Calculated properties

## Hf$_4$C$_3$Sb (P6$_3$/mmc, no. 194)
HSE06 results
remark: doubtful
density of states N(E) averaged over approximately E$_F$ ± 0.4 eV: 0.294 states/eV per atom

## (010) Hf$_2$NbWC$_4$ surface (C2/m, no. 12), thickness t = 6.3 Å
r2SCAN results
density of states N(E) averaged over approximately E$_F$ ± 0.2 eV: 0.415 states/eV per atom

## PbTe2 (I4/mcm), P substituting for Te, 1 in 16
r2SCAN results
density of states N(E) averaged over approximately E$_F$ ± 0.4 eV: 0.243 states/eV per atom

## Sr$_2$SbBr, thin (001)-oriented layer, ~10 Å thick ({100} of the parent cubic lattice), outermost Sb replaced by As
GW (G0W0 from r2SCAN) results
calculated band-gap energy: 2.44 eV

## SnGe$_5$Si$_2$ (I-4, no. 82), In dopant on a Sn site, 12.5% In-doped
r2SCAN results
a-axis lattice constant: 5.718 Å
length of lattice vector c: 11.41 Å
average distance from the dopant site to its 4 nearest neighbors: 2.589 Å
ΔV$_{atom}$/V$_{atom}$: -0.090 %

## (110) Sc$_5$Ir$_4$In surface (P4/mmm, no. 123), thickness t = 6.6 Å
r2SCAN results
average nearest-neighbor distance ⟨d$_{NN}$⟩: 2.729 Å
film thickness (nucleus to nucleus): 4.761 Å
minimum nearest-neighbour distance: 2.651 Å

## Ba2PI (R-3m), (11-20) surface, 7.0 Å film
r2SCAN results
calculated band-gap energy: 1.01 eV

## Ca4LuB3O10 (Cm), neutral B vacancy (site 2 of 2), 36-atom cell, from the pure elements
r2SCAN results
defect formation enthalpy ΔH$_f$: 9.36 eV

## Zr2InS4 (P2/m), neutral In interstitial, 28-atom cell
HSE06 results
density of states N(E) averaged over approximately E$_F$ ± 0.4 eV: 0.283 states/eV per atom

## CaNiIn$_2$, thin (001)-oriented layer, approximately 8 Å thick, with Al on the outermost In sites
r2SCAN results
remark: doubtful
density of states N(E) averaged over approximately E$_F$ ± 0.2 eV: 0.574 states/eV per atom

## NbMo$_3$ (P4/mmm, no. 123), Hf dopant on a Nb site, 1/8 substitution
PBEsol results
ΔE$_{sub}$: 0.17 eV

## RuRh4Al5 (P4/mmm), (110) surface, 6.3 Å film
HSE12 results
calculated band-gap energy: 0.00 eV

## Al$_3$B$_2$P$_5$ (R3m, no. 160), neutral B self-interstitial, 30-atom supercell
r2SCAN results
remark: doubtful: the moment doesn't fit the electron count, so bands are partly filled on this k-mesh
net μ$_{spin}$ per cell: 0.627 Bohr magnetons
largest atomic spin magnetic moment: 0.101 Bohr magnetons

## A15 V3Ir (Pm-3n)
MACE-MPA-0 (machine-learned potential) results
mean atomic volume: 13.4 A^3/atom
experimental value: volume 13.70 Å³/atom (diffraction)

## Cd$_6$S$_5$Se (R3, no. 146), neutral Se-on-S antisite defect (site 1 of 3), 24-atom supercell
r2SCANh results
calculated largest eigenvalue gap in the neighborhood of the Fermi level: 2.064 eV
calculated occupied-unoccupied gap: 2.064 eV

## NaAcTe$_2$ (R-3m, no. 166), neutral Li interstitial defect, 28-atom supercell
HSE06 results
remark: doubtful
net μ$_{spin}$ per cell: 1 Bohr magnetons

## ZrSi$_2$ (P2$_1$/m, no. 11)
PBEsol results
bulk modulus B: 135 GPa

## GaAl5As5Sb (Pm)
r2SCAN results
a-axis lattice constant: 7.051 Å
cell parameter along the b axis: 4.071 Å
length of lattice vector c: 9.970 Å

## Zr3TaC2N2 (R-3m), (11-20) surface, 6.4 Å film
r2SCAN+SOC results
calculated band-gap energy: 0.00 eV

## TiAgAl$_3$ (P3m1, no. 156)
MACE-MPA-0 (machine-learned potential) results
mean atomic volume: 18.2 A^3/atom

## Cd$_2$Zn$_3$Te$_5$ (Cm, no. 8), Al dopant on a Cd site (site 2 of 2), 1/6 substitution
r2SCAN results
ΔE$_{sub}$: 1.43 eV

## FeIrCo4 (Pmmm), (110) surface, 8.2 Å film
r2SCAN results
remark: not the ground state
WF: 5.18 eV

## CaLaPd$_5$P$_2$ (P4/mmm, no. 123), Hf dopant on a Ca site, 1/4 substitution
r2SCAN results
remark: doubtful
ΔE$_{sub}$: -0.30 eV

## YMn2GeSi (I4mm), (1 0 0) surface, slab thickness = 3.9 Å
PBEsol results
near-E$_F$ spin polarization: -31.86 %
largest atomic spin magnetic moment: 2.801 Bohr magnetons